Simulation summary

According to the RPA on formation and cohesion (on r2SCAN's orbitals), Nb3SiC (Cmcm) has an ACFDT-RPA formation energy of -0.70 eV/atom and a RPA atomization energy per atom of 7.19 eV/atom.

At the the RPA on formation and cohesion (on r2SCAN's orbitals) level, LaPt5 (#191) shows an ACFDT-RPA formation energy of -0.75 eV/atom.

At the the RPA on formation and cohesion (on r2SCAN's orbitals) level, Zr4N (#64) (remark: from hcp Zr) shows an ACFDT-RPA formation energy of -0.78 eV/atom.

According to the RPA on formation and cohesion (on r2SCAN's orbitals), V4Mo3Al (#229) has an ACFDT-RPA formation energy of -0.16 eV/atom.

According to the RPA on formation and cohesion (on r2SCAN's orbitals), MoSi2-type Ti2Pd (I4/mmm) (remark: from hcp Ti) has an ACFDT-RPA formation energy of -0.46 eV/atom.

Experimentally, AgF (Fm-3m) has a formation enthalpy of -205 kJ/mol (at 298 K, from a thermochemical table) and a cohesive energy of 571 kJ/mol (heats of formation). At the the RPA on formation and cohesion (on r2SCAN's orbitals) level, rock-salt silver monofluoride shows an ACFDT-RPA formation energy of -1.02 eV/atom and a RPA atomization energy per atom of 2.75 eV/atom.

When Al4C3 (R-3m) is measured, the formation enthalpy is -209 kJ/mol, or -0.309 eV/atom (298 K). According to the RPA on formation and cohesion (on r2SCAN's orbitals), rhombohedral Al4C3 (R-3m) has an ACFDT-RPA formation energy of -0.30 eV/atom and a RPA atomization energy per atom of 5.19 eV/atom.

According to the RPA on formation and cohesion (on r2SCAN's orbitals), Sc3Te2S2 (#12) has an ACFDT-RPA formation energy of -1.75 eV/atom and a RPA atomization energy per atom of 4.85 eV/atom.

At the the RPA on formation and cohesion (on r2SCAN's orbitals) level, FeCo6 (#12) (remark: from ferromagnetic hcp Co) shows an ACFDT-RPA formation energy of -0.01 eV/atom.

Experimentally, Mo2N (I41/amd) has a formation enthalpy of -81.89 kJ/mol (powder, 298 K, combustion calorimetry). According to the RPA on formation and cohesion (on r2SCAN's orbitals), Mo2N (I41/amd) has an ACFDT-RPA formation energy of -0.27 eV/atom and a RPA atomization energy per atom of 6.08 eV/atom.

According to the RPA on formation and cohesion (on r2SCAN's orbitals), In2BiSb (I-42d) has an ACFDT-RPA formation energy of -0.08 eV/atom and a RPA atomization energy per atom of 2.63 eV/atom.

At the the RPA on formation and cohesion (on r2SCAN's orbitals) level, Y2Zr2N3 (C2/m) (remark: from hcp Zr) shows an ACFDT-RPA formation energy of -1.60 eV/atom.

At the the RPA on formation and cohesion (on r2SCAN's orbitals) level, Sn5Te7 (#12) (remark: from white Sn) shows an ACFDT-RPA formation energy of -0.21 eV/atom.

According to the RPA on formation and cohesion (on r2SCAN's orbitals), tantalum digermanide (#180) has an ACFDT-RPA formation energy of -0.24 eV/atom and a RPA atomization energy per atom of 5.51 eV/atom.

According to the RPA on formation and cohesion (on r2SCAN's orbitals), VCr2Si6 (#21) has an ACFDT-RPA formation energy of -0.30 eV/atom.